First-principles data

We ran PBEsol on the calcium manganese selenide Ca$_{5}$MnSe$_{6}$ (space group C2/m) and found that its volume is 24.3 Å³ per atom.
We ran PET-OMat-S (machine-learned potential) on intermetallic HfNb$_{2}$Cu (space group P4/mmm) and found that its volume is 17.8 Å³ per atom.
We ran PBEsol on Ge4SiC (space group P3m1) and found that its volume is 18.4 Å³ per atom.
When intermetallic FeCo$_{2}$Ru$_{5}$ (space group Cmmm) is calculated with PBEsol (remark: not the ground state), the volume is 12.2 Å³ per atom.
We ran PET-OMat-S (machine-learned potential) on W3Ni (space group Pm-3n) and found that its volume is 14.9 Å³ per atom.
We ran r2SCAN on intermetallic Zr$_{2}$HgAl (space group P4/mmm) and found that its volume is 20.1 Å³ per atom.
We ran PBEsol on FePt4Ni4 (space group I4/mmm) (-2.4% uniaxial strain along [100]) and found that its volume is 12.5 Å³ per atom.
When ordered Hf$_{2}$In$_{0.5}$Ga$_{0.5}$C (space group R-3m) is calculated with PET-MAD-S 1.6 (machine-learned potential), the volume is 16.8 Å³ per atom.
When Lu$_{6}$TeO$_{12}$ (space group R-3) is calculated with SevenNet-l3i5 (machine-learned potential), the volume is 12.9 Å³ per atom.
When the vanadium tantalum selenide VTaSe$_{4}$ (space group P2/c) is calculated with PBEsol, the volume is 20.1 Å³ per atom.
We ran r2SCAN on K2NiH4 (space group I4/mmm) and found that its volume is 12.8 Å³ per atom.
We ran SevenNet-0 (machine-learned potential) on the rubidium copper carbide RbCuC$_{2}$ (space group P4/mmm) and found that its volume is 25.5 Å³ per atom. When it is measured, the volume is 24.47 Å³/atom (diffraction).
When the lutetium scandium rhodium telluride LuScRh$_{2}$Te$_{2}$ (space group P-4m2) is calculated with LDA, the volume is 20.3 Å³ per atom.
When La2OsRhSi4 (space group Amm2) is calculated with PET-OMAD-S (machine-learned potential), the volume is 18.5 Å³ per atom.
We ran MS1 on Mn$_{6}$Te$_{5}$S (space group R32) (remark: not the ground state; doubtful: it relaxed to a cell whose proportions differ from the given one's by over 8%) and found that its volume is 23.6 Å³ per atom.
When ordered Cs₀.₂₅Rb₀.₇₅GdSe₂ (space group R3̄m, rhombohedral) is calculated with HSE06, the volume is 32.0 Å³ per atom.